Simulation summary

Within DFT-PBEsol, Cr substituting for Mo (site 1 of 3) in Mo3Ru6Co (P3m1) (16.7% Cr) is found to have a spin polarization near E$_{F}$ of -1.93 % and a largest local spin magnetic moment μ$_{spin}$ of 1.304 Bohr magnetons. The (11-20) surface of MgZnTe2 (R3m) (6.6 Å film) was studied in HSEsol, where its electron affinity equals 3.47 eV. Within DFT-PBE, ZrCS (C2/m, no. 12) is found to have a shortest interatomic distance of 1.422 Å. Within DFT-PBE, the (11$\bar{2}$0) face of silver subfluoride (Ag$_{2}$F) (t$_{film}$ = 6.1 Å) is found to have a mean distance to the closest neighbouring atom of 2.454 Å, a film thickness t from the outermost nuclear positions of 4.582 Å and a shortest interatomic distance of 2.446 Å. Within hybrid DFT (HSE06), a sheet of PtS2 (P-3m1) (2 layers) is found to have an electron affinity of 4.59 eV. An atomically thin sheet of Mo$_{3}$WSeTe$_{7}$ (Pm, no. 6) (2L) was studied in PBE+D3(BJ), where its mean distance to the closest neighbouring atom equals 2.703 Å, its distance between the outermost atomic planes equals 23.93 Å and its mean layer spacing equals 13.30 Å. Within BLYP, the (10$\bar{1}$0) face of MoN (P6$_{3}$/mmc, no. 194) (t$_{film}$ = 9.8 Å) (remark: doubtful: it includes the strain energy of another functional's geometry) is found to have a surface energy of 1.49 J/m^2. GaInSSe (R3m, no. 160) was studied in PBE+D3(BJ) (remark: without LO-TO splitting), where its highest-frequency Γ mode without LO–TO splitting equals 301 cm-1. Within DFT-PBE, InAgPCl (Cm, no. 8) (ε$_{biaxial}$ = +4.5%, strain plane (10$\bar{1}$0) in the ordered-cell basis) is found to have a theoretical widest band gap in the vicinity of the Fermi level of 0.683 eV and a theoretical occupied-unoccupied gap of 0.683 eV. A Ga atom occupying a Cd lattice site (GaCd) in ZnHg$_{2}$CdTe$_{4}$ (Pmm2, no. 25) (on 1 of 4 sublattice sites) was studied in DFT-PBE, where its length of lattice vector a equals 4.593 Å, its lattice parameter b equals 9.205 Å, its c equals 6.557 Å, its average bond length at the dopant site (4 nearest neighbors) equals 2.731 Å and its atomic volume change ΔΩ/Ω$_{0}$ equals -0.386 %. Within PBE+D3(BJ), an atomically thin sheet of 3R-MoS$_{2}$ (3L) (remark: doubtful) is found to have an ionisation energy of 5.32 eV. Measurements on MoS2 (2H monolayer, P63/mmc) find an ionisation energy of 6.02 eV (monolayer, UPS). Within DFT-PBEsol, Ca$_{6}$As$_{3}$Br$_{2}$Cl (P31m, no. 157) is found to have a Hill shear modulus of 7.58 GPa, a Hill Young's modulus E$_{H}$ of 21.22 GPa, a max. Γ phonon freq. (computed cell) of 243.6 cm-1, a ΔE$_{mix}$ vs. P3m1 Ca$_{2}$AsCl and P3m1 Ca$_{2}$AsBr of 1.978 meV per atom and a ν (Hill average) of 0.399. Within revTPSS, a neutral vacancy on the Li sublattice (VLi) (site 1 of 2) in Li$_{3}$Sb (Pm$\bar{3}$m, no. 221) (supercell size: 32 atoms, chemical potential limit: Li-rich) (remark: doubtful: it includes the strain energy of another functional's geometry) is found to have an energy of formation of 1.26 eV. Within rev-vdW-DF2, the (11$\bar{2}$0) face of Zn$_{4}$CdSe$_{5}$ (R3m, no. 160) (t$_{film}$ = 8.2 Å) (remark: doubtful: it includes the strain energy of another functional's geometry) is found to have a surface energy of 0.42 J/m^2. The (100) face of Ga$_{2}$PAs (C2/m, no. 12) (t$_{film}$ = 19.7 Å) was studied in DFT-PBE (remark: doubtful: the gap is so narrow that the bands may be crossed or inverted), where its theoretical electronic band gap equals 0.05 eV. Experimentally, bulk Ga2PAs (alloy, F-43m) has a band gap of 2.0 eV (300 K). A Sb atom occupying a S lattice site (SbS) (site 1 of 3) in Zr$_{2}$S$_{3}$Se (P3m1, no. 156) (on 1 of 12 sublattice sites) was studied in DFT-PBE (remark: doubtful: it includes the strain energy of another functional's geometry), where its substitution energy E$_{sub}$ equals 2.90 eV. A S atom occupying a N lattice site (SN) in W$_{2}$NbC$_{2}$N (P3m1, no. 156) (on 1 of 4 sublattice sites) was studied in DFT-PBE, where its N(E) within ~0.4 eV of E$_{F}$ equals 0.169 states/eV per atom. ZnCd$_{4}$SeS$_{4}$ (Cm, no. 8) was studied in DFT-PBEsol, where its volume per atom equals 24.0 Å^3/atom. Within DFT-PBEsol, a neutral vacancy on the O sublattice (VO) in ZnCdO$_{2}$ (P$\bar{4}$m2, no. 115) (biaxial ε$_{∥}$ = -2.4%, (001) plane in the ordered lattice's basis, cell size 32 atoms, μ$_{i}$ at pure-element values) is found to have an energy of formation of 2.74 eV. A neutral Mg interstitial in MgAl2S2Se2 (I41md) (28-atom cell, from the pure elements) was studied in DFT-PBEsol, where its energy of formation equals 1.47 eV. Within DFT-PBE, the (010) face of AlCuNi (Imm2, no. 44) (t$_{film}$ = 9.8 Å) is found to have a work function of 4.38 eV. The (001) face of beta-BeO (t$_{film}$ = 12.1 Å) was studied in DFT-PBEsol, where its ionisation energy equals 7.02 eV. Within BLYP, the (001) surface of wolframite InTaO4 (P2/c) (10.3 Å film) is found to have an electron affinity of 3.72 eV. Al$_{4}$Ga$_{4}$Sb$_{7}$As (R3m, no. 160) was studied in DFT-PBEsol, where its E$_{f}$ equals -0.13 eV/atom.